crystal	space group	functional	remark	volume per atom [A^3/atom]	expt.
cubic AsB	F-43m, No. 216	optB86b-vdW	-	13.8	volume = 13.63 Å³/atom (diffraction)
Mo	-	r2SCAN+rVV10	-	15.5	volume = 15.58 Å³/atom (diffraction)
C15 LaRh2	-	MACE-MPA-0 (a learned potential that was trained on PBE), at its own relaxed structure and not DFT's	-	19.2	volume = 18.63 Å³/atom (diffraction)
GeTe4Zr	Cmc21, No. 36	RPBE	it relaxed far from the starting structure	41.6	volume = 29.04 Å³/atom (150 K, diffraction)
N2O6Sr	Pa-3, No. 205	r2SCAN+D4	-	12.8	volume = 13.29 Å³/atom (173 K, diffraction)
AgAsSe2	R-3m	rVV10	-	22.6	volume = 22.54 Å³/atom (diffraction)
Cr2HgS4	Fd-3m, No. 227	optB88-vdW	-	19.7	-
alpha-C2Th	-	OFR2	-	15.3	volume = 14.69 Å³/atom (diffraction)